Relaxed structures from a DFT study of Cu on Y's site in YOF (R-3m)

They can include metastable forms and reference structures, such as a clean host or a free molecule. Learned potentials proposed many of the starting structures, and made any amorphous part.

A periodic cell (CuF22O22Y21, charge +2), relaxed in DD-RSH-CAM with forces of up to 0.52 eV/Å left:
66
Lattice="7.5924 -6.5752 0 -7.5924 -2.1917 6.2998 -1.8981 -7.6711 -6.2998" pbc="T T T"
F -0.189 -8.677 -5.356
Y 3.578 -13.029 -4.812
Y -1.915 -10.024 -4.576
Y 1.863 -9.807 -4.522
O -0.004 -11.008 -3.995
O -2.144 -7.516 -3.978
O 1.959 -14.163 -3.89
O 3.746 -11.044 -3.906
O -2.707 -7.215 -2.87
O -1.843 -9.802 -2.304
O 1.868 -9.771 -2.274
O 5.691 -9.782 -2.327
O -0.047 -6.669 -2.284
O -0.059 -13.184 -2.24
Y -0.003 -10.985 -1.758
Y 5.713 -7.627 -1.773
Y -3.821 -10.915 -1.719
Y 3.82 -10.718 -1.663
Y -5.867 -7.82 -1.655
Y 1.943 -7.593 -1.749
Y -0.079 -4.423 -1.708
Cu -1.316 -8.022 -1.641
F 2.424 -12.351 -1.269
F -1.945 -12.009 -0.699
F -3.999 -8.783 -0.658
F 3.815 -8.684 -0.683
F 1.858 -5.494 -0.709
F -2.029 -5.289 -0.672
F -5.809 -11.969 -0.606
F -7.599 -8.835 -0.624
F 0.061 -8.822 -0.564
F -0.016 -2.199 -0.642
F 0.188 -11.195 0.521
F 3.716 -4.35 0.639
F -1.939 -14.261 0.697
F -1.891 -7.638 0.722
F 5.709 -7.602 0.717
F -5.824 -7.52 0.675
F -0.008 -4.397 0.715
F -3.971 -4.299 0.694
F -3.808 -11.026 0.753
F 1.952 -7.621 0.762
Y -1.904 -12.067 1.737
Y -3.723 -8.735 1.687
Y -1.955 -5.497 1.716
Y 3.764 -8.762 1.775
Y -7.477 -8.681 1.75
Y -0.01 -8.698 1.782
Y 1.867 -5.502 1.784
Y -5.73 -5.449 1.828
O -1.84 -9.877 2.235
O -5.659 -9.784 2.267
O 1.824 -9.841 2.344
O -3.838 -6.551 2.28
O -0.038 -6.53 2.323
O -1.918 -3.282 2.297
O -7.638 -6.594 2.371
O -3.761 -8.738 3.964
O -0.034 -8.711 4.047
O -5.75 -5.481 4.025
O -1.97 -5.431 4.018
O -3.86 -2.241 3.975
Y -3.851 -6.542 4.516
Y -0.084 -6.522 4.567
Y -5.762 -3.307 4.572
F -1.971 -7.613 5.587

A periodic cell (CuF22O22Y21), relaxed in DD-RSH-CAM with forces of up to 0.16 eV/Å left:
66
Lattice="7.5924 -6.5752 0 -7.5924 -2.1917 6.2998 -1.8981 -7.6711 -6.2998" pbc="T T T"
F -0.091 -8.743 -5.57
Y 3.704 -13.092 -4.556
Y -1.894 -10.01 -4.592
Y 1.911 -9.843 -4.549
O 0.027 -10.978 -3.985
O 3.791 -10.92 -4.038
O 1.918 -7.652 -4.025
O -1.845 -7.646 -4.004
O -0.074 -6.649 -2.355
O -3.908 -6.508 -2.401
O 0.028 -13.169 -2.296
O -5.697 -9.898 -2.331
O 5.693 -9.855 -2.331
O -1.871 -9.846 -2.324
O 1.924 -9.848 -2.286
Cu -1.279 -8.071 -2.085
Y -5.624 -7.691 -1.766
Y 1.958 -7.675 -1.752
Y 5.699 -7.665 -1.75
Y 0.057 -11.014 -1.73
Y 3.838 -11.015 -1.745
Y -3.8 -10.921 -1.729
Y -0.058 -4.407 -1.743
F -1.865 -12.074 -0.705
F -5.727 -12.027 -0.654
F 1.886 -12.04 -0.669
F -7.558 -8.78 -0.687
F -0.027 -8.771 -0.722
F 3.862 -8.708 -0.656
F 1.865 -5.522 -0.742
F -0.029 -2.239 -0.69
F -3.948 -8.853 -0.625
F -1.886 -5.285 -0.596
F -1.887 -14.32 0.71
F -3.76 -10.987 0.687
F -0.008 -10.944 0.69
F 1.864 -7.698 0.656
F -5.709 -7.618 0.702
F -3.854 -4.359 0.71
F 0.075 -4.39 0.719
F 3.78 -4.395 0.688
F -1.892 -7.666 0.848
F 5.853 -7.599 0.764
Y -1.905 -12.04 1.738
Y 3.785 -8.795 1.737
Y -7.478 -8.684 1.662
Y -3.749 -8.744 1.694
Y -0.027 -8.75 1.74
Y -1.915 -5.517 1.722
Y 1.905 -5.515 1.751
Y -5.698 -5.449 1.756
O 3.773 -6.623 2.246
O -1.893 -9.877 2.309
O 1.877 -9.849 2.308
O -7.585 -6.579 2.301
O -3.821 -6.553 2.31
O 0.016 -6.563 2.323
O -1.878 -3.305 2.279
O -3.787 -8.762 3.987
O -0.007 -8.762 4.015
O -5.716 -5.475 4.021
O -1.908 -5.464 4.016
Y -3.803 -6.565 4.545
Y -0.004 -6.57 4.556
Y -5.706 -3.287 4.55
F -1.919 -7.657 5.594
